Simulation summary

## Ga2S3 (gallium sesquisulfide) (R-3, rhombohedral), (11-20) surface plane, 12.4 Å thick layer
HSE06@PBE results
remark: doubtful: the cells may differ in a second way, such as a distortion that only some of them made, so their differences needn't come from the stated change
theoretical bandgap energy: 2.64 eV
experimental value: bulk Ga2S3 (Cc): band gap = 2.8 eV

## (11-20)-oriented rosiaite-type lead metaantimonate surface, 8.1 Å thick layer
GGA-PBE results
theoretical bandgap energy: 2.27 eV
experimental value: PbSb2O6 (P-31m): optical gap = 3.54 eV (taking the edge as indirect, at an unstated temperature, by diffuse reflectance, on a powder)

## TiSnSe4 (Imma), (110) surface, 5.2 Å film
GGA-PBE results
theoretical bandgap energy: 0.47 eV

## (10-10)-oriented ordered Ge0.75Si0.25 surface (P63mc, hexagonal), H-capped slab of thickness 3.4 Å
HSE results
theoretical bandgap energy: 2.54 eV

## (11-20)-oriented PtTe surface (R-3m, rhombohedral), 6.0 Å thick layer
LDA results
theoretical bandgap energy: 0.00 eV
experimental value: bulk PtTe (R-3m): band gap = 0 eV (a metal, no gap)

## (0001)-oriented C40 HfSn2 surface, 7.6 Å thick layer
r²SCAN results
theoretical bandgap energy: 0.00 eV

## NiSi2 (nickel disilicide), film with its surfaces parallel to the (111) planes, thickness of about 9 Å, with substitution of the outermost Si by Cu
LDA results
theoretical bandgap energy: 0.00 eV

## rock-salt SrS (Fm-3m), (110) surface, 8.5 Å film
HSE06@PBE results
theoretical bandgap energy: 3.14 eV
experimental value: bulk SrS (Fm-3m): band gap = 4.1 eV

## GaP (gallium(III) phosphide)
GW (G0W0 from PBEsol) results
theoretical bandgap energy: 2.10 eV
experimental value: band gap = 2.25 eV (zincblende, 300 K)

## Mg4Si3GeN8 (P1)
PBE0@PBE results
theoretical bandgap energy: 6.02 eV

## LiF (Fm-3m), (110) surface, 9.9 Å film
r²SCAN results
theoretical bandgap energy: 6.95 eV
experimental value: bulk LiF (Fm-3m): band gap = 14.2 eV

## rock-salt LuBi (Fm-3m), (001) surface, 6.1 Å film
LDA results
theoretical bandgap energy: 0.00 eV
experimental value: bulk LuBi (Fm-3m): band gap = 0 eV (metallic, no gap)

## (110)-oriented rock salt rubidium bromide surface, 12.1 Å thick layer
LDA results
theoretical bandgap energy: 3.89 eV
experimental value: bulk RbBr (rocksalt, Fm-3m): band gap = 7.4 eV

## skippenite (Bi2Se2Te) (R-3m)
HSE06@PBE results
theoretical bandgap energy: 0.95 eV
experimental value: Bi2Se2Te (alloy, R-3m): band gap = 0.25 eV (ARPES at 10-80 K)

## (11-20)-oriented ZrSiC2 surface (P63mc, hexagonal), 8.2 Å thick layer
PBE0@PBE results
remark: doubtful: the cells may differ in a second way, such as a distortion that only some of them made, so their differences needn't come from the stated change
theoretical bandgap energy: 2.33 eV

## ordered Al0.25In0.5Ga0.25N (P-42m, tetragonal)
GW (G0W0 from PBE) results
theoretical bandgap energy: 1.45 eV

## PtAs (P63/mmc)
GGA-PBEsol results
theoretical bandgap energy: 0.00 eV

## ferroelectric LN (R3c, rhombohedral)
HSE06@PBE results
theoretical bandgap energy: 5.47 eV
experimental value: optical gap = 3.8 eV (optical absorption)

## ordered Sn0.25Ge0.75Se0.125S0.875 (Cm, monoclinic)
PBE0@PBE results
theoretical bandgap energy: 2.00 eV

## SnSe2 (tin(IV) selenide) (I-42d, tetragonal)
HSE06@PBE results
theoretical bandgap energy: 2.08 eV
experimental value: SnSe2 (CdI2 type (C6), P-3m1): band gap = 1.0 eV (indirect)

## α-quartz SiO2 (P3121), (0001) surface, 11.0 Å film
GGA-PBEsol results
theoretical bandgap energy: 3.66 eV
experimental value: bulk SiO2 (quartz, P3121): band gap = 9.0 eV (approximate)

## ZnCdTe2 (I-42d), (110) surface, 4.5 Å film
PBE0@PBE results
theoretical bandgap energy: 3.62 eV

## ZnSnSb2 (zinc tin antimonide) (I-42d, tetragonal)
HSEsol results
theoretical bandgap energy: 0.66 eV
experimental value: band gap = 0.4 eV (chalcopyrite)

## W2MoS4Se2 (Cm), sheet, 2 layers
r2SCAN+D3(BJ) results
theoretical bandgap energy: 1.41 eV

## Pd2As (P-62m), (10-10) surface, 11.6 Å film
r²SCAN results
theoretical bandgap energy: 0.00 eV
experimental value: bulk Pd2As (Fe2P type (C22), P-62m): band gap = 0 eV (a metal, no gap)

## Y3AlO6 (R3, rhombohedral)
HSE06@PBE results
theoretical bandgap energy: 6.36 eV

## Sc2Pt3Si2, (010) film, about 9 Å thick
GGA-PBE results
theoretical bandgap energy: 0.00 eV

## PtGe2, (100) film, about 12 Å thick, with Pb for the outermost Ge
r²SCAN results
theoretical bandgap energy: 0.00 eV

## (010)-oriented TiPtNiAl3 surface (Amm2, orthorhombic), 3.9 Å thick layer
WC results
theoretical bandgap energy: 0.00 eV

## Y2ScAlO6, film with its surfaces parallel to the (11-20) planes, thickness of about 8 Å, with substitution of the outermost O by S
HSEsol results
theoretical bandgap energy: 4.43 eV

## BeCdHgSe3 (P3m1), (11-20) surface, 6.1 Å film
GGA-PBEsol results
theoretical bandgap energy: 1.49 eV

## Ga3FeO6 (R3, rhombohedral)
r2SCAN+rVV10 results
theoretical bandgap energy: 1.65 eV
experimental value: Ga1.5Fe0.5O3 (alloy, C2/m): band gap = 2.78 eV (film, doped, optical transmission)